First-principles data

crystal & space group & case & method & remark & result & observed \\
\hline
tetragonal Zr$_{2}$V$_{2}$GeSi & P4mm & - & GGA-PBE & - & density of states within about 0.2 eV of the Fermi energy 0.477 states/eV per atom & - \\
monoclinic WCS & C2/m & at a pressure of 10 GPa & r²SCAN & - & density of states within about 0.2 eV of the Fermi energy 0.350 states/eV per atom & - \\
hexagonal HfMoN$_{2}$ & P-6m2 & - & LDA & - & density of states within about 0.2 eV of the Fermi energy 0.272 states/eV per atom; average electron speed at the Fermi level 2.551 10⁵ m/s & - \\
TiTaC2 & R3m & +1% biaxial strain in the (0001) plane & revPBE & - & density of states within about 0.2 eV of the Fermi energy 0.355 states/eV per atom; average electron speed at the Fermi level 4.803 10⁵ m/s & - \\
orthorhombic Au$_{2}$ClBr & Amm2 & - & r²SCAN & - & density of states within about 0.2 eV of the Fermi energy 0.147 states/eV per atom & - \\
MgAg2Al & Fm-3m & on the lattice of MgAg2Cd & GGA-PBEsol & - & density of states within about 0.2 eV of the Fermi energy 0.237 states/eV per atom; average electron speed at the Fermi level 12.59 10⁵ m/s & - \\
monoclinic Ta$_{2}$TiNbV$_{2}$C$_{4}$ & Pm & - & AM05 & - & density of states within about 0.2 eV of the Fermi energy 0.263 states/eV per atom & - \\
cubic Ca$_{3}$Al & Fm-3m & - & revTPSS & - & density of states within about 0.2 eV of the Fermi energy 0.716 states/eV per atom; average electron speed at the Fermi level 3.981 10⁵ m/s & - \\
PbSrTa2O6 & P4/mmm & - & TPSS & doubtful & density of states within about 0.2 eV of the Fermi energy 0.369 states/eV per atom & - \\
rhombohedral Hf$_{2}$Ti$_{3}$CN$_{4}$ & R3m & -3% (0001) biaxial strain & r²SCAN & - & density of states within about 0.2 eV of the Fermi energy 0.334 states/eV per atom & - \\
RuSi2 & Fm-3m & on the lattice of CoSi2 & GGA-PBE & - & density of states within about 0.2 eV of the Fermi energy 0.606 states/eV per atom; average electron speed at the Fermi level 6.407 10⁵ m/s & - \\
TiMoS4 & P-6m2 & on the lattice of ZrMoS4 & vdW-DF2 & doubtful & density of states within about 0.2 eV of the Fermi energy 0.233 states/eV per atom & - \\
half-Heusler MgAuSn & - & - & SCAN & - & density of states within about 0.2 eV of the Fermi energy 0.326 states/eV per atom; average electron speed at the Fermi level 10.50 10⁵ m/s & - \\
CoPb2TeO6 & Fm-3m & +1% biaxial strain in the (001) plane & GGA-PBE & not the ground state & density of states within about 0.2 eV of the Fermi energy 0.596 states/eV per atom; spin polarization near E$_{F}$ -99.31 %; largest single-site spin moment (m$_{max}$) 2.536 μB; energy relative to the unstrained structure 0.045 meV/atom; avg. in-plane stress (+ = tension) 0.344 GPa & unstrained CoPb2TeO6 (monoclinic ordered double perovskite, P21/c): ordered moment 2.43 μB (for Co, 5 K, neutron powder diffraction) \\
rhombohedral Ni$_{4}$AgCuSn$_{2}$ & R-3m & +2.25% uniaxial deformation along [0001] & LDA & - & density of states within about 0.2 eV of the Fermi energy 0.519 states/eV per atom & - \\
tetragonal GaAl$_{2}$ & I4/mmm & -1.6% uniaxial deformation along [100] & GGA-PBEsol & doubtful: the k-mesh, or the interpolation on it, may be too coarse & density of states within about 0.2 eV of the Fermi energy 0.345 states/eV per atom; average electron speed at the Fermi level 13.22 10⁵ m/s; energy relative to the unstrained structure 1.492 meV/atom; uniaxial tensile stress (negative in compression) -1.554 GPa & - \\
hexagonal HfZrN$_{2}$ & P-6m2 & - & optB88-vdW & - & density of states within about 0.2 eV of the Fermi energy 0.269 states/eV per atom; average electron speed at the Fermi level 6.093 10⁵ m/s & - \\
monoclinic SnWS$_{4}$ & P2/m & - & r2SCAN+rVV10 & - & density of states within about 0.2 eV of the Fermi energy 0.260 states/eV per atom & - \\
monoclinic InAlSb$_{2}$ & Cm & - & PBEsol+SOC & - & density of states within about 0.2 eV of the Fermi energy 0.442 states/eV per atom & - \\
RuCo3Si4 & R3 & +4.5% shear strain between [0001] and [1-100] & GGA-PBEsol & - & density of states within about 0.2 eV of the Fermi energy 0.600 states/eV per atom; spin polarization near E$_{F}$ -33.07 %; largest single-site spin moment (m$_{max}$) 0.244 μB; energy relative to the unstrained structure 7.870 meV/atom; shear stress τ 5.005 GPa & - \\
rhombohedral PbZnTe$_{2}$ & R-3m & - & LDA & - & density of states within about 0.2 eV of the Fermi energy 0.188 states/eV per atom; average electron speed at the Fermi level 6.085 10⁵ m/s & - \\
Mn6FePd & Pm-3 & - & GGA-PBEsol & not the ground state; doubtful: the average over energy may be far from the value at the Fermi level itself, and can even change the other way & density of states within about 0.2 eV of the Fermi energy 1.567 states/eV per atom & - \\
tetragonal WNbCo$_{6}$ & P4/mmm & +3.6% equibiaxial strain in (001), other strain components zero & GGA-PBEsol & - & density of states within about 0.2 eV of the Fermi energy 1.093 states/eV per atom; energy relative to the unstrained structure 52.54 meV/atom; avg. in-plane stress (+ = tension) 19.15 GPa & - \\
hexagonal Ta₂MoCN₂ & #187 & - & GGA-PBEsol & - & density of states within about 0.2 eV of the Fermi energy 0.316 states/eV per atom; free-carrier plasma energy averaged over all directions 2.688 eV; intraband plasma frequency ω$_{p}$ (E ∥ ab) 3.224 eV; orientation-averaged ρλ product 21.05 10⁻¹⁶ Ω m²; basal-plane resistivity scaling figure of merit (ρ$_{0λ}$) 14.68 10⁻¹⁶ Ω m² & - \\